compound & space group & system & measured & method & result \\
\hline
ScSbSeTe₂ & - & isolated sheet & - & DFT-PBE & lowest optical phonon at the zone centre (negative if imaginary) 51.87 cm⁻¹ \\
CuAu-ordered AlGaN₂ & - & - & Al0.5Ga0.5N (alloy, P63mc): electronic permittivity 4.4 (film, in the basal plane, infrared ellipsometry) & DFT (LDA) & lowest optical phonon at the zone centre (negative if imaginary) 258.3 cm⁻¹; mean electronic relative permittivity 5.076 \\
trigonal CuZnO₂ & No. 156 & - & - & MACE-MPA-0 (machine-learned potential) & lowest optical phonon at the zone centre (negative if imaginary) 67.94 cm⁻¹ \\
D03 Fe3Ga & Fm-3m & on the lattice of Fe3Si & - & MACE-MPA-0 (machine-learned potential) & lowest optical phonon at the zone centre (negative if imaginary) 235.1 cm⁻¹ \\
cubic La₃InSi & No. 221 & - & - & DFT-PBEsol & lowest optical phonon at the zone centre (negative if imaginary) 29.96 cm⁻¹ \\
rhombohedral Sr₂N & No. 166 & - & - & DFT-PBEsol & lowest optical phonon at the zone centre (negative if imaginary) 100.9 cm⁻¹ \\
anatase HfO2 & I41/amd & - & HfO2 (phase not stated): electronic permittivity 4 (refractive index squared), refractive index 1.95 (infrared) & DFT (LDA) & lowest optical phonon at the zone centre (negative if imaginary) 118.9 cm⁻¹; mean electronic relative permittivity 4.087; long-wavelength refractive index (mean over directions) 2.022; birefringence (extraordinary less ordinary index) -0.022 \\
rhombohedral SiC & No. 166 & +1.6% uniaxial deformation along [112̄0], cell otherwise fixed & - & SevenNet-l3i5 (machine-learned potential) & lowest optical phonon at the zone centre (negative if imaginary) 233.6 cm⁻¹ \\
wurtzite SiGe & No. 186 & - & - & PET-MAD-S 1.6 (machine-learned potential) & lowest optical phonon at the zone centre (negative if imaginary) 81.87 cm⁻¹ \\
hcp Re & No. 194 & under biaxial strain of +1.5% in the (0001) plane, other dimensions fixed & - & DFT-PBEsol & lowest optical phonon at the zone centre (negative if imaginary) 76.04 cm⁻¹ \\
hexagonal CrIn₂TiO₆ & No. 187 & - & - & PET-OMat-S (machine-learned potential) & lowest optical phonon at the zone centre (negative if imaginary) 75.90 cm⁻¹ \\
cubic NdS & No. 225 & uniaxial strain ε = +2.4% along [001] & - & DFT-PBE & lowest optical phonon at the zone centre (negative if imaginary) 211.2 cm⁻¹ \\
tetragonal ZrCuSi₂ & No. 129 & under biaxial strain of -3% in the (001) plane, other dimensions fixed & - & DFT-PBE & lowest optical phonon at the zone centre (negative if imaginary) 148.4 cm⁻¹ \\
tetragonal NbBi & No. 109 & under biaxial strain of +0.8% in the (001) plane & - & PET-MAD-S 1.6 (machine-learned potential) & lowest optical phonon at the zone centre (negative if imaginary) 93.59 cm⁻¹ \\
rock-salt InAs & Fm-3m & +1.6% biaxial strain in the (111) plane, other dimensions held & - & DFT (LDA) & lowest optical phonon at the zone centre (negative if imaginary) 113.7 cm⁻¹ \\
tetragonal IrPt₂NiGe₂ & No. 115 & - & - & SevenNet-l3i5 (machine-learned potential) & lowest optical phonon at the zone centre (negative if imaginary) 33.58 cm⁻¹ \\